Compound	Space group	Functional	Atomic volume [Å3/atom]	experimental value
MnIrBi₄	P2₁2₁2, no. 18	r2SCAN+rVV10	25.6	-
BaNbCN	P4/nmm	r2SCAN	18.2	-
Y₃NbO₇	R3̄m, no. 166	r2SCAN	13.0	-
Ni₇Pt₄	P1̄, no. 2	r2SCAN	12.6	-
Ir₆In₃SbS₄	P2/m, no. 10	HSE06	17.9	-
TiNi₁₄Si	P4/mmm, no. 123	r2SCAN	10.7	-
tetragonal spinel copper manganite	-	r2SCAN	10.2	CuMn2O4 (Fd-3m): volume 10.25 Å³/atom (diffraction)
Cs₆Li₆Sc₄₇In₃₇Te₉₆	P3̄m1, no. 164	r2SCAN+rVV10	30.5	-
Ti₆MnCu₄Cd₂	I4/mmm, no. 139	r2SCAN	15.2	-
β-diniobium carbide	-	r2SCAN	14.1	-
LiIn₅Se₄S₄	F4̄3m, no. 216	r2SCAN+rVV10	24.3	-
Ti₆PdZn	P4mm, no. 99	r2SCAN+rVV10	16.2	-